Simulation summary

Q: What does r2SCAN give for Ni7Co12Li2 (#174)?
A: The net spin moment is 1.23 Bohr magnetons per atom.

Q: What does HSE06 give for AlZnLa3SeS6 (#173)?
A: The computed energy gap is 3.07 eV.

In experiments on GaLiO2 (Pna21), the volume is 10.75 Å³/atom (diffraction).
Task: estimate the HSE06 result for GaLiO2 (#141).
Answer: volume 8.6 Å³ per atom

Task: estimate the r2SCAN+rVV10 result for Na3Li(C2O4)2 (P-1).
Answer: compression modulus 38 GPa

Q: What does optB86b-vdW give for PbBi5O19N4F (#1)?
A: The volume is 12.9 Å³ per atom.

Task: estimate the RPBE result for CaRh3Ga2 (P6/mmm) (remark: −0.83 eV on another face).
Answer: E_ads of OH (RPBE) -0.61 eV

Task: estimate the r2SCAN result for W3C2 (#194).
Answer: E_form -0.03 eV atom⁻¹

Q: What does r2SCAN give for Al2MnO5 (#63)?
A: The modulus of rigidity (G) is 121 GPa and the E is 304 GPa.

Q: What does r2SCAN+U give for Cu3Ge2Nb2O12 (#2) (remark: the magnetic order is undecided)?
A: The net spin moment is 0.00 Bohr magnetons per atom.

Task: estimate the r2SCAN result for NpB6O12 (#148) (remark: the magnetic order is undecided).
Answer: net spin moment 0.05 Bohr magnetons per atom

Q: What does r2SCAN+rVV10 give for Th2CsAsP2 (#164)?
A: The compression modulus is 54 GPa.

Q: What does r2SCAN give for Au11PdZr33C30 (#157) (remark: with spin-orbit coupling)?
A: The signed distance to the hull of all other phases (positive above) is 54 meV per atom.